Simulation summary

GeO$_4$Si (space group No. 14), +2.25% axial strain along [001] at fixed cross-section / HSE06@PBE / calculated E$_{gap}$: 4.79 eV
NiRu$_3$ (space group No. 36), -3% [001] uniaxial strain / DFT-PBE / calculated E$_{gap}$: 0.00 eV
LiSbO2 (space group P4mm), -1.6% uniaxial strain along [110] / DFT (LDA) / calculated E$_{gap}$: 1.38 eV
Al$_3$As$_2$Sb (space group No. 156), +0.5% (10-10) biaxial strain / DFT-PBEsol / calculated E$_{gap}$: 0.60 eV
HfLi$_8$O$_6$ (space group No. 148) / DFT-PBE / calculated E$_{gap}$: 5.52 eV
cadmium telluride (CdTe), +0.75% (001) biaxial strain / HSE06@PBE / calculated E$_{gap}$: 1.30 eV [experiment: unstrained CdTe (sphalerite, F-43m): band gap = 1.5 eV (at Γ)]
MoS$_2$Te$_2$W (space group No. 187), at 6 GPa / PBE+D3(BJ) (remark: doubtful: the gap is so narrow that the bands may be crossed or inverted) / calculated E$_{gap}$: 0.10 eV
CHgPd$_3$ (space group No. 221) / revPBE / calculated E$_{gap}$: 0.00 eV
B2 cesium bromide, -2.4% (110) biaxial strain / DFT (LDA) / calculated E$_{gap}$: 4.65 eV [experiment: unstrained CsBr (CsCl type, Pm-3m): band gap = 7.3 eV (mostly low-temperature values)]
Cd$_2$HfO$_6$Sn (space group No. 87) / HSE06@PBE / calculated E$_{gap}$: 2.45 eV
AsIn$_3$P$_2$ (space group No. 156) / rSCAN / calculated E$_{gap}$: 0.59 eV
cinnabar-type mercury selenide, +3% (10-10) biaxial strain / HSE06@PBE / calculated E$_{gap}$: 1.13 eV [experiment: unstrained HgSe (F-43m): band gap = 0.0 eV (zero-gap material)]
ferroelectric lithium niobate / DFT-PBE / calculated E$_{gap}$: 3.53 eV [experiment: optical gap = 3.85 eV (optical absorption)]
S$_5$Se$_3$W$_4$ (space group No. 6), ordered, space group Pm, 25% unlike pairs / r²SCAN0 / calculated E$_{gap}$: 2.11 eV
GaInN$_2$ (space group No. 156), ordered, space group P3m1, 38% unlike pairs / PBEsol+D3(BJ) / calculated E$_{gap}$: 0.38 eV [experiment: In0.5Ga0.5N (alloy, wurtzite, P63mc): band gap = 1.75 eV (film, 295 K, optical absorption)]
BiO$_3$Sc (space group No. 161) / DFT (LDA) / calculated E$_{gap}$: 2.96 eV